DFT results

LDA gives Sn2TiSe6 (C2/m, #12) a density of states within about 0.2 eV of the Fermi level of 0.396 states/eV per atom. r2SCAN+D3(BJ) predicts that Ta3S2 (I4/mmm, #139) (remark: doubtful: two programs disagree under rVV10) has a lattice constant c of 15.60 Å. PET-OMat-S (machine-learned potential) gives Ir4Fe (R-3m, #166) (remark: without LO-TO splitting) a top optical phonon of 273 cm-1. HSE predicts that Sc4Au3Tl (R-3m, #166) (at 3 GPa) has a density of states within about 0.2 eV of the Fermi level of 0.499 states/eV per atom. GGA-PBEsol predicts that BaTa2O6 (P4/mmm) (remark: doubtful: two programs disagree under PBEsol) has a static permittivity of 134.6. When BaTa2O6 (phase not stated) is measured, the static permittivity is 22 (film, sputtered). HSE predicts that Cu3AsSe3S (R3m, #160) (at 1 GPa) has a volume of 20.5 Å³/atom. GGA-PBEsol predicts that Pb2STe (R-3m) has a lowest optical phonon at the zone centre (negative if imaginary) of 47.92 cm⁻¹, a mean lattice thermal conductivity at 300 K of 1.347 W/(m K), a lattice thermal conductivity across the c axis at 300 K of 1.249 W/(m K), a lattice thermal conductivity along the c axis at 300 K of 1.542 W/(m K) and a mean lattice thermal conductivity at 300 K with a single isotope of each element of 1.349 W/(m K). HSE predicts that PtNiCu2 (I4/mmm, #139) has a calculated band gap of 0.00 eV. PET-OMAD-S (machine-learned potential) gives ε-hafnium(II) hydride a volume of 8.5 Å³/atom. Experiment gives it a volume of 8.79 Å³/atom (diffraction). AM05 gives NbPdAl (I4mm, #107) a volume of 15.2 Å³/atom. r²SCAN predicts that VW (Cmmm, #65) has a density of states within about 0.2 eV of the Fermi level of 0.913 states/eV per atom, a mean Fermi velocity of 4.974 10⁵ m/s, a Drude plasma energy (mean over directions) of 7.162 eV and a resistivity times mean free path, ρλ (mean over directions) of 5.945 10⁻¹⁶ Ω m². HSE predicts that IrPdGe (P-62m, #189) has a density of states within about 0.2 eV of the Fermi level of 0.451 states/eV per atom. GGA-PBEsol predicts that Pb6SiO8 (F-43m) has a calculated smallest direct gap of 2.312 eV. PBEsol+DMFT predicts that BNbO4 (F-43m, #216) (-1% biaxial strain in the (001) plane) has a largest lasting moment of a d shell in the paramagnet of 0.030 μB and a largest instantaneous moment of a d shell of 1.414 μB. SevenNet-l3i5 (machine-learned potential) gives CaLa2ZrO6 (R3, #146) an elastic constant C44 of 48.26 GPa, a Poisson's ratio (Hill average) of 0.289, a longitudinal speed of sound in a polycrystal of 5.569 km/s, a transverse speed of sound in a polycrystal of 3.033 km/s and an elastic Debye temperature of 404.4 K. r²SCAN predicts that MgAg2Al2 (C2/m, #12) (at 1.5 GPa) has a lattice constant a of 13.19 Å, a lattice constant b of 4.437 Å, a lattice constant c of 2.995 Å, a density of 5.704 g/cm³, a mean distance to the nearest neighbour of 2.711 Å and a shortest distance from Ag to its first shell of neighbours of 2.642 Å. AM05 gives Pd2B (C2/m, #12) (on the lattice of Ni2B) a density of states within about 0.2 eV of the Fermi level of 0.233 states/eV per atom. rev-vdW-DF2 gives PtZrSe3Te (P3m1, #156) a bulk modulus of 37 GPa. GGA-PBEsol predicts that Cd4HgS5 (I-4) has an elastic Debye temperature of 205.5 K. r²SCAN gives BaCaCuAl (R3m, #160) a resistivity times mean free path, ρλ (in the basal plane) of 24.54 10⁻¹⁶ Ω m² and a resistivity times mean free path, ρλ (along c) of 27.99 10⁻¹⁶ Ω m². HISS gives Hf3S4Te2 (C2/m, #12) (-1% biaxial strain in the (100) plane) a calculated band gap of 0.00 eV. r²SCAN predicts that indium mononitride (F-43m, #216) (+1.2% biaxial strain in the (001) plane) (remark: without LO-TO splitting) has a top optical phonon of 456 cm-1. In experiments on InN (F-43m), the highest zone-centre phonon is 457 cm⁻¹ (film, Raman scattering). GW (G0W0@HSE06) predicts that 1T-SnSe2 (P-3m1) (+3% biaxial strain in the (0001) plane) has a calculated smallest direct gap of 1.248 eV. In experiments on unstrained SnSe2 (CdI2 type (C6), P-3m1), the smallest direct gap is 1.62 eV (direct transition, optical absorption). GGA-PBEsol predicts that YGaN2 (P2/m, #10) (on the lattice of ScGaN2) (remark: doubtful) has a mean electronic relative permittivity of 9.134 and a long-wavelength refractive index (mean over directions) of 3.022. PET-MAD-S 1.6 (machine-learned potential) gives Mo2Ge (P4/nmm, #129) (on the lattice of Ti2Ge) (remark: without LO-TO splitting) a top optical phonon of 237 cm-1. GGA-PBEsol gives PdPt2Pb2 (R-3m, #166) a density of states within about 0.2 eV of the Fermi level of 0.599 states/eV per atom. PET-MAD-S 1.6 (machine-learned potential) predicts that HfZrCu (I4mm, #107) has a shear modulus (Hill average) of 47.04 GPa, a Young's modulus (Hill average) of 122.7 GPa, an elastic constant C11 of 149.9 GPa, an elastic constant C12 of 62.70 GPa, an elastic constant C13 of 89.90 GPa and an elastic constant C33 of 162.9 GPa. GGA-PBEsol gives LaAuPb (P6_3mc, #186) a density of 11.43 g/cm³, a mean distance to the nearest neighbour of 2.973 Å, a lattice constant a of 4.843 Å, a lattice constant c of 7.771 Å and a mean distance from the Au site to its 7 nearest neighbours of 3.030 Å. optB88-vdW gives Nb3WS8 (C2/m) (remark: doubtful: it includes the strain energy of another functional's geometry) an energy of mixing from NbS2 and WS2 in the P-3m1 structure of 2.660 meV/atom. r2SCAN+rVV10 gives YZnPtGe2 (F222) a volume of 17.8 Å³/atom. AFQMC gives AlSCl (P3m1, #156) a cohesive energy of 4.176 eV/atom. r²SCAN predicts that AcInF6 (R-3m, #166) (at 8 GPa) has a volume of 13.2 Å³/atom.